crystal  symmetry  functional  calculated energy gap [eV]  measured
Cs2SnI6  Fm-3m  HSE06 hybrid DFT  0.95  -
monoclinic ZnCd2HgAs4  #4  HSE06 hybrid DFT  0.46  -
monoclinic MgAgF5  #15  r2SCANh  2.83  -
LaOBr  P4/nmm  DD-r2SCANH with spin-orbit coupling  6.07  optical gap = 5.35 eV (powder, diffuse reflectance edge)
Ca2GeSe3  P-3m1  HSE06 hybrid DFT  2.16  -
rhombohedral InZnPS  #160  DD-r2SCANH with spin-orbit coupling  1.94  -
MoO3  Ama2  HSE06 hybrid DFT  3.56  MoO3 (α): band gap = 3.0 eV (approximate, reported values vary from 2.7 to 3.2 eV)
orthorhombic Hf2Pb3S7  #36  DD-RSH-CAM with spin-orbit coupling  2.10  -
monoclinic Nb4TiSr3O15  #7  HSE06 hybrid DFT  3.61  -
cubic Au3Lu3Sb4  #220  r2SCAN meta-GGA  0.78  -
trigonal Sn3Ca2BaTe3O18  #149  HSE06 hybrid DFT  4.61  -
orthorhombic Ta4Cu2O11  #19  r2SCAN+U  2.10  -
monoclinic SnRb3Cs2P3  #14  HSE06 hybrid DFT  1.51  -
orthorhombic Al3KGeSb2  #58  HSE06 hybrid DFT  1.26  -
triclinic Cu4B9Se9  #2  HSE06 hybrid DFT  2.30  -
monoclinic TiZrS6  #6  HSE06 hybrid DFT  1.47  -